crystal & symmetry & case & functional & remark & calculated band gap [eV] & measured \\
\hline
Ag3In & - & (10-10) film, about 8 Å thick & WC & - & 0.00 & - \\
GeSiO4 & C2221 & - & HSE06@PBE & - & 6.09 & - \\
CsH2PO4 & P21/m & - & DFT (PBE) & - & 5.08 & - \\
SnPbGe$_2$(11$\bar{2}$0) slab & R3m, No. 160 & 8.9-Å-thick slab & DFT-LDA & - & 0.00 & - \\
gamma-CuBr(110) slab & F$\bar{4}$3m, No. 216 & 7.9-Å-thick slab & revPBE+U & doubtful: the cells may differ in a second way, such as a distortion that only some of them made, so their differences needn't come from the stated change & 1.82 & bulk CuBr (cubic, F-43m): band gap = 2.94 eV (300 K, direct) \\
Tl$_3$TaS$_2$Se$_2$ & Fmm2, No. 42 & - & HSE06@PBE & - & 2.60 & - \\
ordered AlSe$_{0.5}$S$_{0.5}$ & R3m, No. 160 & nanosheet, 2-layer slab & HSE06@PBE & - & 2.47 & - \\
K$_2$PtH$_4$(100) slab & I4/mmm, No. 139 & 8.5-Å-thick slab & PBE0@PBE & - & 4.66 & - \\
monoclinic Ga$_2$Se$_3$(010) slab & - & 17.5-Å-thick slab & DFT-LDA & - & 1.17 & bulk Ga2Se3 (Cc): band gap = 2.28 eV (optical absorption edge) \\
wurtzite AlAs(11$\bar{2}$0) slab & - & 12.1-Å-thick slab & PBE0@PBE & - & 2.88 & bulk AlAs (zincblende, F-43m): band gap = 2.15 eV (300 K, indirect) \\
Cs$_2$PdHgI$_6$ & I4/mmm, No. 139 & - & HSE06 hybrid DFT & - & 1.68 & - \\
CuAu-ordered Al$_{0.5}$Ga$_{0.5}$N & P$\bar{4}$m2, No. 115 & - & GW (G0W0 from PBE) & - & 4.32 & - \\